ScZrW3C5 [P3m1, trigonal]; DFT (r2SCAN); net spin moment: 0.00 μB per atom
Fe4CoGa4 [I4/mmm, tetragonal]; DFT (r2SCAN); elastic shear modulus: 54 GPa; elastic modulus: 143 GPa
NaSbTe2 [P-3m1], (10-10) surface; r2SCAN+rVV10; surface formation energy: 0.38 J/m²
Mg3N2 [Ia-3, cubic]; r2SCANh; computed bandgap energy: 2.88 eV [experiment: band gap 2.8 eV]
FeGa(AsO4)2 [P3221]; r2SCAN+U; mass density: 3.93 g/cm^3; decomposition energy ΔEd (compound minus competing phases): 15 meV/atom
Ti4GaGe3Sb3Te [Pm, monoclinic]; DFT (r2SCAN); cell volume per atom: 19.1 A^3/atom
BiO2 [C2/c, monoclinic]; DFT (r2SCAN); mass density: 9.33 g/cm^3; decomposition energy ΔEd (compound minus competing phases): -1 meV/atom; cohesive energy per atom: 3.75 eV atom⁻¹
Sc5RhPd3Cu [P4/nmm]; DFT (r2SCAN); bulk modulus: 116 GPa
Ti2TaAu2B4 [P21/m, monoclinic], (001) surface; DFT (r2SCAN) (remark: on (001), next to Au); H2O dissociation barrier starting from the gas-phase molecule at the r2SCAN level: 1.09 eV; r²SCAN barrier height ΔE‡ for dissociating adsorbed H2O: 1.40 eV; ETS for H2O dissociation in r2SCAN: 1.09 eV; r2SCAN energy of H2O fragments coadsorbed on neighboring sites: 0.37 eV
paradamite (Zn2(AsO4)(OH)); DFT (r2SCAN); formation enthalpy: -1.49 eV atom⁻¹ [experiment: Zn2(AsO4)(OH) (Pnnm): formation enthalpy -1402 kJ/mol (powder, 298.15 K, acid-solution calorimetry in 5 N HCl)]
Ag2In2TiTe4 [P42/mcm, tetragonal]; r2SCAN+rVV10; cell volume per atom: 31.3 A^3/atom
YPdAu [I4mm]; DFT (r2SCAN); mass density: 10.85 g/cm^3; cohesive energy per atom: 4.77 eV atom⁻¹; Fermi-level density of states: 0.47 per eV per atom